Simulation summary

Task: estimate the HSE result for the (001) surface of HfGe (Fm-3m) (5.4 Å film).
Answer: theoretical VBM–CBM gap 0.0 eV
Measurements on bulk HfGe (Pnma) find a band gap of 0 eV (metallic, no gap).

Task: estimate the SevenNet-0 (machine-learned potential) result for theta-TaN (P-6m2).
Answer: ΔH<sub>f</sub> -1.0 eV per atom
In the lab, TaN (phase not stated) shows a formation enthalpy of -252 kJ/mol (298 K).

Task: estimate the GGA-PBEsol result for a slab cut parallel to the (010) plane of Cs2 Se1 (thickness ~10 Å, Rb replacing the outermost Cs atoms).
Answer: ⟨d<sub>NN</sub>⟩ 3.406 Å, separation of the outermost nuclei along the surface normal 7.050 Å and substituent–host nearest-neighbor distance in the film 3.377 Å

Q: What does optPBE-vdW give for Mo-site Ga (Ga<sub>Mo</sub>) in Ir1 Mo3 (Pm-3n) (substitution level 1/24)?
A: The average DOS within approximately ±0.4 eV of the Fermi level is 1.059 states/eV per atom.